Simulation summary

Pd4Si3Ge in Pm, no. 6 | GGA-PBEsol | crystallographic density Dx: 8.135 g cm⁻³ | nearest-neighbor distance averaged over all atoms: 2.440 Å | length of lattice vector a: 5.591 Å | lattice parameter b: 3.477 Å | unit-cell parameter c: 6.117 Å | β angle of the conventional unit cell: 90.02 degrees
Nb6AlIn in Pm-3, no. 200 | GGA-PBE | crystallographic density Dx: 8.008 g cm⁻³ | nearest-neighbor distance averaged over all atoms: 2.635 Å | length of lattice vector a: 5.254 Å | Al–neighbour distance averaged over the 12 closest atoms: 2.917 Å | In–neighbour distance averaged over the 12 closest atoms: 2.958 Å
LiH2OBr in Cmcm, no. 63 | GGA-PBEsol | crystallographic density Dx: 2.848 g cm⁻³ | nearest-neighbor distance averaged over all atoms: 1.459 Å | length of lattice vector a: 8.020 Å | lattice parameter b: 7.841 Å | unit-cell parameter c: 7.776 Å | Br–neighbour distance averaged over the 2 closest atoms: 2.284 Å; vs lab value: a = 8.062, b = 7.994, c = 7.946 Å (diffraction, on the paper's own axes); LiH2OBr (phase not stated): density 2.51 g/cm³
Hf2ZrTiWN5 in Imm2, no. 44 | r²SCAN | crystallographic density Dx: 11.37 g cm⁻³ | nearest-neighbor distance averaged over all atoms: 2.192 Å | length of lattice vector a: 3.137 Å | lattice parameter b: 4.448 Å | unit-cell parameter c: 15.70 Å | Ti–neighbour distance averaged over the 6 closest atoms: 2.186 Å